First-principles data

When MgY (Fd3̄m) is calculated with DFT (r2SCAN), the average volume per atom is 28.0 Å^3/atom. In experiments on MgY (Pm-3m), the volume is 27.65 Å³/atom (diffraction).
When Ga₃Pd₇ (C2/m) is calculated with DFT (r2SCAN), the average volume per atom is 14.7 Å^3/atom.
When ClFLu₂O₂ (P4/nmm) is calculated with optB86b-vdW, the average volume per atom is 14.3 Å^3/atom.
When PdSiZr (Pnma) is calculated with DFT (r2SCAN), the average volume per atom is 16.4 Å^3/atom.
We ran DFT-PBEsol on rock-salt NY and found that its average volume per atom is 14.3 Å^3/atom. When it is measured, the volume is 14.50 Å³/atom (diffraction).
We ran DFT (r2SCAN) on ScCuAu (Cmcm) and found that its average volume per atom is 17.2 Å^3/atom.
When Re₂Ti₅Zn (P4/mmm) is calculated with DFT (r2SCAN), the average volume per atom is 15.5 Å^3/atom.
We ran DFT-PBEsol on IrLa₂NiSi₂ (Imm2) and found that its average volume per atom is 20.4 Å^3/atom.